First-principles data

HSE06 run on BaSi2O5 (space group Cmce) finished: computed least direct gap = 5.96 eV, density = 5.08 g/cm³, energy above competing phases = 186 meV/atom; vs measured: BaSi2O5 (Pnma): density = 3.73 g/cm³ (given as specific gravity)
HSE06+D3 run on InSb2S4I (space group C2/m) finished: computed least direct gap = 1.48 eV, computed band gap with spin-orbit coupling = 1.07 eV, density = 5.43 g/cm³, energy above competing phases = 28 meV/atom
HSE06 run on GaO (space group Imm2) finished: computed least direct gap = 2.84 eV, computed band gap with spin-orbit coupling = 2.82 eV
HSE06 run on monoclinic Na2O7Ti3 (space group P21/m) finished: computed least direct gap = 4.86 eV; vs measured: optical gap = 3.7 eV (pristine, undoped, UV-vis diffuse reflectance)
HSE06 run on CdAu2GeTe2S2 (space group C2) finished: computed least direct gap = 2.08 eV
HSE06 run on tetragonal AlCuSe4Zn2 (space group I-42m) finished: computed least direct gap = 2.30 eV, computed band gap with spin-orbit coupling = 2.23 eV
HSE06+D3 run on trigonal MgN2Zn2 (space group P-3m1) finished: computed least direct gap = 1.68 eV, density = 5.79 g/cm³, energy above competing phases = 28 meV/atom
HSE06 run on monoclinic Ca2FeIrO6 (space group P21/c) finished: computed least direct gap = 1.43 eV
r²SCAN+U run on orthorhombic CaO10V4 (space group Pmm2) finished: computed least direct gap = 0.36 eV
HSE06 run on Cu2GaAlSe4 (space group I-4) finished: computed least direct gap = 1.83 eV, computed band gap with spin-orbit coupling = 1.77 eV; vs measured: CuAl0.5Ga0.5Se2 (alloy): band gap = 2.21 eV (single crystal, 10 K, from A exciton series, wavelength-modulated reflectivity)
HSE06 run on NaCl-type MgSe finished: computed least direct gap = 3.54 eV, density = 4.20 g/cm³, energy above competing phases = 16 meV/atom; vs measured: density = 4.2 g/cm³ (rock salt); MgSe (zincblende, F-43m): band gap = 4.0 eV
HSE06 run on triclinic O7Rb2Te3 (space group P-1) finished: computed least direct gap = 4.42 eV, computed band gap with spin-orbit coupling = 4.38 eV
HSE06 run on Sb2Se2S (space group R3m) finished: computed least direct gap = 0.55 eV, computed band gap with spin-orbit coupling = 0.40 eV; vs measured: Sb2Se2S (alloy, Pnma): band gap = 1.25 eV (nanostructure, optical absorption)
HSE06 run on orthorhombic BeGeN2 (space group C222) finished: computed least direct gap = 4.46 eV; vs measured: BeGeN2 (Pmc21): band gap = 4.9 eV (powder, diffuse reflectance)
HSE06+D3 run on rhombohedral PbSb2Te4 (space group R-3m) finished: computed least direct gap = 0.41 eV, computed band gap with spin-orbit coupling = 0.17 eV, density = 7.34 g/cm³, energy above competing phases = 9 meV/atom
HSE06 run on brizziite (NaO3Sb) finished: computed least direct gap = 4.86 eV, computed band gap with spin-orbit coupling = 4.69 eV; vs measured: band gap = 3.6 eV (ilmenite)